{"compound": "B2 RhGa", "space_group": "Pm-3m, no. 221", "method": "GAM", "E_f [eV per atom]": -1.0, "measured": "formation enthalpy = -146.4 kJ/mol (powder, high-temperature direct synthesis calorimetry)"}
{"compound": "ScSb3Se4Te2", "space_group": "Cm, no. 8", "method": "revPBE0", "calculated smallest valence-to-conduction band gap at the same k-point [eV]": 1.776}
{"compound": "GeTiO4", "space_group": "C2, no. 5", "system": "on the lattice of GeSiO4", "method": "DFT-PBEsol", "electron band mass [mₑ]": 1.72}
{"compound": "Au3GaSbBi", "space_group": "P21/m, no. 11", "method": "DFT-PBEsol", "near-Fermi-level density of states (DOS, window half-width ≈ 0.4 eV) [states/eV per atom]": 0.373}
{"compound": "HfCuSiP", "space_group": "P4/nmm", "method": "MACE-MPA-0 (machine-learned potential)", "lowest Γ-point phonon frequency excluding acoustic modes (imaginary reported as negative) [cm⁻¹]": 87.21}
{"compound": "Hg4Cu3", "space_group": "I4/mmm, no. 139", "method": "PET-MAD-S 1.6 (machine-learned potential)", "stiffness matrix element C11 [GPa]": 77.55, "stiffness matrix element C12 [GPa]": 76.96, "stiffness matrix element C13 [GPa]": 64.39, "stiffness matrix element C33 [GPa]": 78.66, "stiffness matrix element C44 [GPa]": -28.42}
{"compound": "YZnGa", "space_group": "Imm2, no. 44", "system": "-3% uniaxial strain along [001]", "method": "CHGNet 0.3.0 (machine-learned potential)", "average volume per atom [Å³ per atom]": 20}
{"compound": "Sr2MgS3", "space_group": "P-3m1, no. 164", "method": "DFT-r2SCAN", "harmonic mean of the directional hole effective masses [mₑ]": 0.552, "shear modulus (VRH average) [GPa]": 33.36, "Hill Young's modulus E_H [GPa]": 84.26, "stiffness matrix element C11 [GPa]": 95.79, "stiffness matrix element C12 [GPa]": 41.90}